First-principles data

* alpha-NiS (P63/mmc): r2SCAN0 isotropic shear modulus 54.3 GPa, orientation-averaged Young's modulus 140 GPa, effective isotropic Poisson ratio 0.289, elastic stiffness constant C11 194 GPa, elastic stiffness constant C12 78.0 GPa, elastic stiffness constant C13 63.7 GPa
* rocksalt PbTe: r2SCANh isotropic shear modulus 27.0 GPa, orientation-averaged Young's modulus 66.9 GPa, effective isotropic Poisson ratio 0.241, elastic stiffness constant C11 117 GPa, elastic stiffness constant C12 6.1 GPa, elastic stiffness constant C13 6.1 GPa [expt.: shear modulus 21.1 GPa (300 K, ultrasonic pulse-echo), Young's modulus 54.1 GPa (rock salt, ultrasonic sound velocity), Poisson's ratio 0.26, C11 107.95 GPa (altaite, 298 K), C12 7 GPa (single crystal, 300 K)]
* tetragonal Ni3P: HSEsol isotropic shear modulus 80.5 GPa, orientation-averaged Young's modulus 216 GPa, effective isotropic Poisson ratio 0.339, elastic stiffness constant C11 314 GPa, elastic stiffness constant C12 189 GPa, elastic stiffness constant C13 167 GPa
* zircon-type LuO4P: HSE06+D3 isotropic shear modulus 75.9 GPa, orientation-averaged Young's modulus 197 GPa, effective isotropic Poisson ratio 0.301, elastic stiffness constant C11 315 GPa, elastic stiffness constant C12 32.6 GPa, elastic stiffness constant C13 107 GPa [expt.: shear modulus 73.3 GPa (Hill average of elastic constants measured by Brillouin scattering), Young's modulus 192.1 GPa (Hill average of elastic constants measured by Brillouin scattering), Poisson's ratio 0.31 (Hill average of elastic constants measured by Brillouin scattering), C11 320 GPa (Brillouin scattering), C12 36 GPa (Brillouin scattering), C13 115 GPa (Brillouin scattering)]
* beta-Ga2O3 (C2/m, No. 12): DFT (PBEsol) isotropic shear modulus 72.6 GPa, orientation-averaged Young's modulus 191 GPa, effective isotropic Poisson ratio 0.312, elastic stiffness constant C11 222 GPa, elastic stiffness constant C12 117 GPa, elastic stiffness constant C13 130 GPa [expt.: shear modulus 79.9 GPa (single crystal, resonant ultrasound spectroscopy), Young's modulus 261 GPa (β, single crystal, thin suspended crystal, nanomechanical resonator), Poisson's ratio 0.295 (β, 298 K, Voigt average of measured single-crystal stiffnesses)]
* Ta2AlC MAX phase (P63/mmc): LAK isotropic shear modulus 128 GPa, orientation-averaged Young's modulus 319 GPa, effective isotropic Poisson ratio 0.242, elastic stiffness constant C11 355 GPa, elastic stiffness constant C12 138 GPa, elastic stiffness constant C13 129 GPa [expt.: shear modulus 121 GPa (211 MAX phase), Young's modulus 292 GPa (polycrystal, experiment), Poisson's ratio 0.2 (211 MAX phase)]
* tetragonal InSe2Tl (I4/mcm, No. 140): vdW-DF3-opt2 isotropic shear modulus 15.0 GPa, orientation-averaged Young's modulus 38.5 GPa, effective isotropic Poisson ratio 0.284, elastic stiffness constant C11 46.1 GPa, elastic stiffness constant C12 18.3 GPa, elastic stiffness constant C13 17.0 GPa [expt.: C11 42.11 GPa (single crystal, ultrasonic pulse-echo overlap), C12 12.59 GPa (single crystal, ultrasonic pulse-echo overlap), C13 8.93 GPa (single crystal, ultrasonic pulse-echo overlap)]
* rock-salt SrO (Fm-3m): DFT-LDA isotropic shear modulus 64.1 GPa, orientation-averaged Young's modulus 160 GPa, effective isotropic Poisson ratio 0.245, elastic stiffness constant C11 209 GPa, elastic stiffness constant C12 52.2 GPa, elastic stiffness constant C13 52.2 GPa [expt.: shear modulus 58.7 GPa, Young's modulus 143 GPa (cubic, polycrystal, 293 K), Poisson's ratio 0.21 (cubic, polycrystal, 293 K), C11 160.1 GPa (cubic, single crystal, 300 K), C12 46 GPa (rocksalt)]